PET-OMAD-S (machine-learned potential) run on AuPd₂Te₆ (space group #162) (remark: without LO-TO splitting) finished: highest-frequency Γ mode without LO–TO splitting = 176 cm⁻¹
r2SCAN run on AsTeU (space group #139) (remark: doubtful; without LO-TO splitting) finished: highest-frequency Γ mode without LO–TO splitting = 183 cm⁻¹
optPBE-vdW run on HfMoSe₆Sn (space group #156) (remark: doubtful: it includes the strain energy of another functional's geometry) finished: formation energy per atom = -0.63 eV/atom
SOGGA run on NbSbTiZr (space group #139) finished: mean atomic volume = 18.9 Å³ per atom
PBEsol run on Rb2Li2ZrS4 (space group P2), C222 order with 100% unlike pairs finished: mean atomic volume = 26.2 Å³ per atom
PBEsol run on K2PbCl4 (space group C2/m), +1.6% biaxial strain in the (001) plane finished: E_strain = 0.781 meV per atom, average in-plane stress (σxx + σyy)/2 (tensile > 0) = 0.412 GPa
r2SCAN+D3(BJ) run on I₃Sc (space group #176), initialized in the P63/m phase finished: mean atomic volume = 41.8 Å³ per atom
r2SCAN run on Co₄Ni₃Pd₂Pt (space group #99), under 15 GPa pressure finished: net magnetic moment μ = 1.06 μB/atom
PET-OMAD-S+D3(BJ) (machine-learned potential) run on C₁₀H₈Cl₂F₂N₂Pt (space group #2), under 1.5 GPa pressure finished: mean atomic volume = 10.2 Å³ per atom [measured: C10H8Cl2F2N2Pt (P-1) at ambient pressure: volume 11.95 Å³/atom (150 K, diffraction)]
SCAN0 run on Ba₃In₂O₆ (space group #139), (001) biaxial strain, ε = -0.8% finished: calculated E_gap = 3.18 eV [measured: unstrained Ba3In2O6 (tetragonal, I4/mmm): band gap 2.8 eV (powder)]
r2SCAN run on Nb3SnC (space group Cmcm) finished: mean atomic volume = 16.3 Å³ per atom
HSE06 run on Hf2ZrTiO8 (space group C2/m), +1% biaxial strain in the (001) plane finished: effective mass of electrons = 1.06 mₑ
r2SCAN run on beta-BMn finished: a-axis lattice constant = 5.487 Å, cell parameter along the b axis = 2.956 Å, length of lattice vector c = 4.109 Å, calculated density = 6.552 g/cc, mean nearest-neighbour (NN) spacing = 1.978 Å, min. B–1NN distance = 1.798 Å [measured: a = 5.539, b = 2.962, c = 4.127 Å (single crystal, 295 K, single-crystal X-ray diffraction, on the paper's own axes), density 6.45 g/cm³ (orthorhombic, 298 K)]
PBEsol run on SiZr₂ (space group #140) finished: density of states within about 0.2 eV of the Fermi energy = 0.544 states/eV per atom
PET-MAD-S 1.6 (machine-learned potential) run on MgSn₂Y₃ (space group #123) finished: mean atomic volume = 27.1 Å³ per atom
HSE06 run on Ba₂Se₃Sr₂Te (space group #139), under 8 GPa pressure finished: calculated E_gap = 2.18 eV
TASK run on Al₄GaNP₄ (space group #44) finished: calculated min. direct gap = 1.430 eV
r2SCAN+D3(BJ) run on C4Cl4S3 (space group P-1) finished: softest optical mode frequency at q = 0 (negative if unstable) = 40.44 cm⁻¹
r2SCAN+D3(BJ) run on Zr4SnS10 (space group C2/m) finished: average distance from the Zr site to its 6 nearest neighbors = 2.565 Å
optPBE-vdW run on Al₂Mg₄Y₃ (space group #12) finished: mean atomic volume = 24.4 Å³ per atom
HSE06 run on Ga₂Rh₂Sn (space group #164) finished: second-order elastic constant C33 = 265.3 GPa, second-order elastic constant C44 = 30.27 GPa, Poisson's ratio (Voigt–Reuss–Hill average) = 0.357, vL (polycrystal) = 4.833 km/s, isotropic aggregate VS = 2.282 km/s, Debye temperature from elastic constants = 298.4 K
PBEsol run on Al₃Mn₂Ru (space group #123) finished: net magnetic moment μ = 0.70 μB/atom
HSE06 run on Cd₂Hg₃Se₅ (space group #160) finished: calculated E_gap = 0.35 eV
PBEsol run on Cu₃La₂O₆Y (space group #12), (001) biaxial strain, ε = -1.5% (remark: doubtful) finished: effective mass of electrons = 0.70 mₑ
PET-OMAD-S (machine-learned potential) run on Al₃GaPSb₃ (space group #160) (remark: without LO-TO splitting) finished: highest-frequency Γ mode without LO–TO splitting = 411 cm⁻¹
r2SCAN run on GaKSe₂ (space group #122) finished: formation energy per atom = -1.09 eV/atom
rSCAN run on RuSn₂ (space group #140), [100] axis strained by -2.4%, remaining dimensions unchanged finished: density of states within about 0.2 eV of the Fermi energy = 0.550 states/eV per atom
HISS run on Li₁₄Mn₂O₉ (space group #147) finished: net magnetic moment μ = 0.40 μB/atom
r2SCAN run on Hf₂O₈TiV (space group #25), under 4.5 GPa pressure finished: calculated E_gap = 0.00 eV
LDA run on BrCl₃Cs₂Sn (space group #107) finished: calculated E_gap = 1.41 eV
AM05 run on AgGaSe₄Sn (space group #74) (remark: doubtful: the average over energy may be far from the value at the Fermi level itself, and can even change the other way) finished: density of states within about 0.4 eV of the Fermi energy = 0.268 states/eV per atom
r2SCAN run on Ag₃Ga₂ (space group #12) finished: formation energy per atom = 0.11 eV/atom